Computed values

At the r2SCAN level, hexagonal LaYZn2Ge2 (space group P63/mmc) shows a mean interband ε2 from 800 to 2500 nm of 16.

At the HSE06 level, tetragonal La2ZrN2Te2 (space group I4/mmm) shows a calculated least direct gap of 1.07 eV, a calculated band gap with spin-orbit coupling of 0.84 eV and a calculated least direct gap with spin-orbit coupling of 0.84 eV.

At the r2SCAN level, Sr2Ag4AlSn3 (space group P-4m2) shows a resistivity times mean free path along worst axis of 20.8 ×10⁻¹⁶ Ω m².

At the r2SCAN+U level, triclinic SrFe(PO4)2 (space group P-1) shows a bulk modulus of 50 GPa.

At the r2SCAN with spin–orbit coupling level, C12H9AuCl3N3 (space group P-1) shows a r2SCAN gap with the coupling of 1.66 eV.

Measurements on Zn0.75Mg0.25S (alloy, P63mc) find a band gap of 3.95 eV (film, 300 K, optical transmission). According to HSE06, MgZn3S4 (space group I-42m) has a calculated least direct gap of 3.62 eV and a calculated band gap with spin-orbit coupling of 3.60 eV.

According to r2SCAN+rVV10, NaSb2 (space group C2/m) has an electron mass (along b) of 0.080 m_e, an electron mass (normal to the bc plane) of 0.17 m_e and an electron mass (along c) of 1.1 m_e.

At the r2SCAN with spin–orbit coupling level, RbSr2BiO5 (space group Immm) shows a valence spin splitting of 0.00 meV, a valence spin splitting coefficient α of 0.00 eV Å, a conduction spin splitting of 0.00 meV and a conduction spin splitting coefficient α of 0.00 eV Å.

According to r2SCAN shifted to the HSE06 gap, monoclinic Y2CuPdO6 (space group P21/c) has a refractive index at 589 nm (perpendicular to the ab plane) of 2.71, a refractive index at 589 nm (along a) of 3.29 and a refractive index at 589 nm (along b) of 3.55.

At the r2SCAN+rVV10 level, CsAgWS4 (space group P21/m) shows an electrons per atom (filled shells, Cs 5p) of 6.0, a band centre from the valence band top (filled shells, Cs 5p) of -7.85 eV, an electrons per atom (filled shells, Ag 4d) of 9.7, a band centre from the valence band top (filled shells, Ag 4d) of -3.67 eV, an electrons per atom (filled shells, W 5d) of 4.7 and an electrons per atom (filled shells, S 3p) of 4.6.

According to r2SCAN, L12 Ag3Au has an elastic constant (C11) of 137 GPa, an elastic constant (C12) of 103 GPa and an elastic constant (C44) of 42.9 GPa.

According to r2SCAN+rVV10, monoclinic C3H5NO3 (space group P21/c) has a bulk modulus of 20 GPa.

According to r2SCAN, monoclinic MgPd4Sn (space group C2/m) has a states at Fermi level with spin-orbit coupling of 0.37 per eV per atom.

According to r2SCAN, rhombohedral Li3BaTcN3 (space group R-3) has a quadrupole coupling size (Ba) of 87.2 MHz, a highest NQR line (Ba) of 43.6 MHz, a field gradient Vzz (Tc) of -0.60 ×10²¹ V/m², a field gradient's asymmetry (Tc) of 0.00, a quadrupole coupling size (Tc) of 1.88 MHz and a highest NQR line (Tc) of 0.313 MHz.

At the r2SCAN level, monoclinic Sc2Rh3Al9 (space group C2/c) shows a plasma frequency of 3.24 eV, a rms Fermi velocity of 4.36 ×10⁵ m/s, a resistivity times mean free path of 21.8 ×10⁻¹⁶ Ω m², a lowest plasma frequency of 2.28 eV, a highest plasma frequency of 3.72 eV and a resistivity times mean free path along best axis of 17.4 ×10⁻¹⁶ Ω m².

According to r2SCAN+U, trigonal NiTiAsO6 (space group P-31c) has a quadrupole coupling size (Ti) of 26.2 MHz, a highest NQR line (Ti) of 5.29 MHz, a field gradient Vzz (As) of -2.21 ×10²¹ V/m², a field gradient's asymmetry (As) of 0.53, a quadrupole coupling size (As) of 16.6 MHz and a highest NQR line (As) of 8.68 MHz.